When LuSbO4 (I41/a) is calculated with r²SCAN, the density is 8.256 g/cm³, the mean distance to the nearest neighbour is 1.962 Å, the lattice constant a is 5.149 Å, the lattice constant c is 10.95 Å and the mean distance from the Sb site to its 4 nearest neighbours is 1.900 Å.
We ran HSE on Ti2VC2 (R-3m) and found that its computed band gap is 0.00 eV.
When Y2InGaN4 (Amm2) is calculated with mBEEF, the computed smallest direct gap is 1.628 eV.
When BaMgO2 (P4/nmm) (at 8 GPa) is calculated with mBJ, the computed band gap is 4.22 eV.
When LiSn2I5 (C2) (+2% uniaxial strain along [100], other dimensions held) is calculated with HSE12s+SOC, the computed smallest direct gap is 1.805 eV.
When Hf3TiRh4Sb4 (P-43m) is calculated with PET-OMat-S (machine-learned potential), the lowest optical phonon at the zone centre (negative if imaginary) is 96.35 cm⁻¹.
We ran PBEsol+DMFT on TiFeIrZn (F-43m) and found that its computed band gap is 0.00 eV.
We ran optB88-vdW on 3R-NbS2 (+1.5% shear strain between [11-20] and [1-100]) and found that its density of states within about 0.2 eV of the Fermi level is 0.973 states/eV per atom, its mean Fermi velocity is 2.129 10⁵ m/s, its energy relative to the unstrained cell is 0.749 meV/atom and its shear stress is 0.810 GPa.
We ran HSE on Mg2InGa (P4/mmm) (remark: doubtful) and found that its mean Fermi velocity is 10.57 10⁵ m/s.
When MgRhZn (Imma) is calculated with r²SCAN, the density is 6.835 g/cm³, the mean distance to the nearest neighbour is 2.604 Å, the lattice constant a is 4.914 Å, the lattice constant b is 5.622 Å, the lattice constant c is 6.775 Å and the mean distance from the Rh site to its 12 nearest neighbours is 2.774 Å.
We ran r²SCAN on La2Pd2GeAs (P-6m2) (at 2 GPa) and found that its lattice constant a is 4.349 Å, its lattice constant c is 8.191 Å, its density is 7.898 g/cm³, its mean distance to the nearest neighbour is 2.750 Å, its shortest distance from La to its first shell of neighbours is 3.229 Å and its longest distance from La to its first shell of neighbours is 3.251 Å.
When MgLiVO4 (Cmcm) is calculated with HSE, the lattice constant a is 5.629 Å, the lattice constant b is 8.569 Å, the lattice constant c is 6.215 Å, the density is 3.239 g/cm³, the mean distance to the nearest neighbour is 1.783 Å and the shortest distance from V to its first shell of neighbours is 1.666 Å. Experimentally, MgLiVO4 (Cmcm) has a = 5.628, b = 8.612, c = 6.238 Å (293 K, diffraction, on the paper's own axes).